tetragonal MnCuAs by PBE → density of states within about 0.4 eV of the Fermi level 0.378 states/eV per atom, largest spin moment on one atom 3.407 μB; vs expt.: MnCuAs (tetragonal Cu2Sb type, P4/nmm): ordered moment 3.6 μB (film, for Mn, 300 K, neutron diffraction)
yttrium thorium nitride (YThN₂) (P4/mmm) by r2SCAN+SOC → density of states within about 0.4 eV of the Fermi level 0.256 states/eV per atom, energy of mixing from ThN and YN in the Fm-3m structure 22.31 meV/atom
HfZr2NbO8 (Cmm2) by WC (remark: doubtful) → density of states within about 0.4 eV of the Fermi level 0.350 states/eV per atom
Mn₆IrPt intermetallic (P6̄m2), Cu_Mn (site 2 of 2), 8.33% Cu-doped, under +1% (0001) epitaxial strain by r2SCAN (remark: doubtful: it relaxed to a cell whose proportions differ from the given one's by over 8%) → density of states within about 0.4 eV of the Fermi level 0.754 states/eV per atom, spin polarisation near the Fermi level -23.55 %, net spin moment of the cell 43.99 μB, largest spin moment on one atom 3.831 μB
Ti₄Ru₅Ni intermetallic (P4/mmm) by PBEsol → density of states within about 0.4 eV of the Fermi level 0.757 states/eV per atom, spin polarisation near the Fermi level -13.26 %, largest spin moment on one atom 0.602 μB
Si₅C₃ (Pm), Bi_Si (site 4 of 5), substitution level 1/20 by WC → density of states within about 0.4 eV of the Fermi level 0.179 states/eV per atom
HfTiCN (R3m), Zr_Hf (next to 6 N), 25% Zr substitution by r2SCAN → density of states within about 0.4 eV of the Fermi level 0.273 states/eV per atom
NiLiOS (P3m1) by PBE → density of states within about 0.4 eV of the Fermi level 0.512 states/eV per atom
Pt₆Au₅Zn intermetallic (P6̄m2) by PBE → density of states within about 0.4 eV of the Fermi level 0.521 states/eV per atom
cobalt hafnium zirconium silicide (Co₄HfZrSi₄) (P4/mmm) by SCAN → density of states within about 0.4 eV of the Fermi level 0.461 states/eV per atom
HfZrMo₄ intermetallic (F4̄3m) by r2SCAN → density of states within about 0.4 eV of the Fermi level 0.529 states/eV per atom
EuAg4Sb2 (R-3m) by PBE (remark: doubtful) → density of states within about 0.4 eV of the Fermi level 0.555 states/eV per atom, spin polarisation near the Fermi level 70.02 %
Be2Si2As3P (Pm), Sb substituting for Si (next to 2 As and 2 P), 1 in 8 by PBE → density of states within about 0.4 eV of the Fermi level 0.097 states/eV per atom
γ-Nb₄N₃ by LDA → density of states within about 0.4 eV of the Fermi level 0.394 states/eV per atom
aluminum (Fm3̄m) by r2SCAN → density of states within about 0.4 eV of the Fermi level 0.394 states/eV per atom
cesium (Im3̄m) by LDA → density of states within about 0.4 eV of the Fermi level 1.183 states/eV per atom, shear modulus (Hill average) 0.91 GPa, Young's modulus (Hill average) 2.42 GPa, elastic constant C11 2.86 GPa, elastic constant C12 2.34 GPa, elastic constant C44 1.93 GPa; vs expt.: shear modulus 0.65 GPa (bcc), Young's modulus 1.75 GPa (298 K), C11 2.47 GPa (bcc, single crystal, 78 K), C12 2.06 GPa (cubic, single crystal, 78 K), C44 1.48 GPa (bcc, single crystal, 78 K)
molybdenum vanadium sulfide (MoVS₄) (P6̄m2) by PBE+D3(BJ) → density of states within about 0.4 eV of the Fermi level 0.296 states/eV per atom, spin polarisation near the Fermi level -19.00 %, largest spin moment on one atom 0.603 μB
palladium nickel germanide (PdNiGe) (P4/nmm), neutral V_Pd, 24-atom simulation cell by PBE → density of states within about 0.4 eV of the Fermi level 0.267 states/eV per atom
zirconium copper silicide (ZrCuSi₂) (P4/nmm), Hf_Zr, 25% Hf substitution by BLYP → density of states within about 0.4 eV of the Fermi level 0.401 states/eV per atom
titanium tin telluride (TiSnTe₄) (P2/m) by PBE+D3(BJ) → density of states within about 0.4 eV of the Fermi level 0.597 states/eV per atom
BaNbO3 (P63/mmc) by PBE → density of states within about 0.4 eV of the Fermi level 0.220 states/eV per atom
tantalum palladium sulfide (Ta₂PdS₆) (C2/m), neutral Pd_S (site 3 of 3), 27-atom simulation cell by rev-vdW-DF2 → density of states within about 0.4 eV of the Fermi level 0.151 states/eV per atom
hafnium zirconium nitride (Hf₂Zr₃N₅) (C2/m), neutral Nᵢ, 30-atom simulation cell by r2SCAN → density of states within about 0.4 eV of the Fermi level 0.272 states/eV per atom
NbMo3CN3 (P3m1) by PBEsol → density of states within about 0.4 eV of the Fermi level 0.370 states/eV per atom
Sn₂Si₆C₇Ge (P3m1), neutral V_C (site 7 of 7), 48-atom simulation cell by r2SCAN → density of states within about 0.4 eV of the Fermi level 0.170 states/eV per atom
W₂GeSi₃ (Aem2) by r2SCAN+rVV10 → density of states within about 0.4 eV of the Fermi level 0.107 states/eV per atom
palladium copper phosphide (PdCuP) (P6̄2m) by PBEsol → density of states within about 0.4 eV of the Fermi level 0.390 states/eV per atom
CoPtNi intermetallic (P3m1), Ir_Pt, substitution level 1/9 by rev-vdW-DF2 → density of states within about 0.4 eV of the Fermi level 1.248 states/eV per atom, spin polarisation near the Fermi level -62.40 %, net spin moment of the cell 24.58 μB, largest spin moment on one atom 1.836 μB
titanium niobium aluminum carbide (TiNbAlC) (P3̄m1) by r2SCAN → density of states within about 0.4 eV of the Fermi level 0.327 states/eV per atom
W₇Mo intermetallic (P4̄m2), neutral W_Mo, 32-atom simulation cell by AM05 → density of states within about 0.4 eV of the Fermi level 0.461 states/eV per atom
cubic NbSrO₃ by r2SCAN → density of states within about 0.4 eV of the Fermi level 0.234 states/eV per atom
W3MoN4 (P3m1), neutral Mo vacancy, 32-atom cell by WC → density of states within about 0.4 eV of the Fermi level 0.580 states/eV per atom